Hf3ZrO8 in P1 by DFT-r2SCAN => atomic volume 11.2 Å³/atom
Sr(HSeO₃)₂ (strontium hydrogen selenite) in P1̄ by r2SCAN+rVV10 => atomic volume 13.4 Å³/atom
Li2SeO4·H2O in P21 by DFT-r2SCAN => atomic volume 11.2 Å³/atom; vs measured: volume 11.30 Å³/atom (293 K, diffraction)
CuHg2GaSe4 in I-42m by r2SCAN+rVV10 => atomic volume 25.0 Å³/atom
Co(H₃PO₄)₂(H₂PO₄)₂ in P1̄ by r2SCAN+U+rVV10 => atomic volume 9.3 Å³/atom
Zn₂OSe in I4̄2d by DFT-r2SCAN => atomic volume 16.4 Å³/atom
BaSnSi₂O₆ in Cmcm by DFT-r2SCAN => atomic volume 15.1 Å³/atom
LiFeAs2O7 in C2 by r2SCAN+U => atomic volume 11.7 Å³/atom